Computed values

| crystal | symmetry | case | method | remark | calculated minimum direct band gap [eV] | experiment |
|---|---|---|---|---|---|---|
| BN | F-43m | +3% uniaxial strain along [111] | r2SCAN meta-GGA | - | 8.530 | BN (hexagonal layered, P63/mmc): smallest direct gap 6.36 eV (film, 300 K, photocurrent excitation spectroscopy) |
| spinel CdIn2Se4 | Fd-3m | - | WC | - | 0.333 | CdIn2Se4 (α, P-42m): smallest direct gap 1.65 eV (thermoreflectance) |
| Ba₂TiSnO₆ | P4/mmm | - | B3LYP | - | 4.679 | - |
| K₃TaNb₂O₉ | Cm | -1% biaxial strain in the (100) plane | HSE06@PBE | - | 4.278 | - |
| Ge2CO6 | C222 | at 2.5 GPa | HSE06@PBE | - | 5.333 | - |
| In2SeS | P-6m2 | - | HSE06 hybrid DFT | - | 1.242 | - |
| Hf₂As₂S | P3̄m1 | - | DFT-LDA | doubtful: the gap is so narrow that the bands may be crossed or inverted | 0.687 | - |
| sodium bismuthate(V) | R3c | on the lattice of NaNbO3 | DFT (PBEsol) | - | 1.020 | - |
| rhombohedral indium sesquioxide | - | - | DFT-LDA | - | 1.125 | In2O3 (Ia-3): optical gap 3.7 eV (roughly, the onset of strong absorption, above a weak onset, at an unstated temperature) |
| ScBiO₃ | Cc | - | HSE03 | - | 3.727 | - |
| SnGe₅N₈ | R3̄m | -0.8% biaxial strain in the (11-20) plane | HSE06@PBE | - | 2.698 | - |
| magnesium metasilicate | C2/m | +4.5% biaxial strain in the (001) plane | HSE06@PBE | - | 5.984 | unstrained MgSiO3 (enstatite, Pbca): band gap 8.8 eV (300 K, normal-incidence specular reflectance) |
| Cd₂TeSe | P4̄m2 | -4.5% biaxial strain in the (001) plane, other dimensions held | PW91 | - | 0.453 | - |
| Cs₂SnBrClI₄ | I4mm | +3% biaxial strain in the (001) plane | HSE03 | - | 1.367 | - |
| Pb₂Sn₄SSe₅ | Cm | -1% uniaxial strain along [001] | HSE06@PBE | doubtful: the step to a band edge, which was taken from another method's bands, may not hold here | 0.271 | - |
| CdZn₃O₄ | P4̄m2 | - | HSE06@PBE | - | 1.776 | CdZn3O4 (alloy, P63mc): band gap 2.46 eV (film, near-band-edge luminescence) |
| gallium(III) phosphide | F4̄3m | on the lattice of GaAs | DFT-LDA | - | 0.806 | unstrained GaP (zincblende, F-43m): smallest direct gap 2.78 eV (300 K, at zone centre) |
| Cd₄Se₂STe | Pmm2 | +3% uniaxial strain along [100], other dimensions held | HSE06@PBE | - | 1.126 | - |
| WTeMo2O12 | P4 | -1.5% biaxial strain in the (100) plane | GLLB-SC | - | 2.248 | - |
| In₇Te₁₀ | R32 | +1.2% biaxial strain in the (11-20) plane | HSE06@PBE | - | 1.691 | - |
| wurtzite cadmium selenide | P6₃mc | - | PBE+D3 | - | 0.635 | band gap 1.74 eV (α, 298 K) |
| ZrTiN₂Cl₂ | Pmm2 | - | PBE+D3(BJ) | - | 1.013 | - |
| magnesium zirconate | Cm | -1.2% biaxial strain in the (001) plane | HSE06@PBE | - | 4.932 | - |
| niobia | I4/mmm | - | DFT (PBEsol) | - | 1.006 | Nb2O5 (orthorhombic, Pbam): band gap 3.5 eV |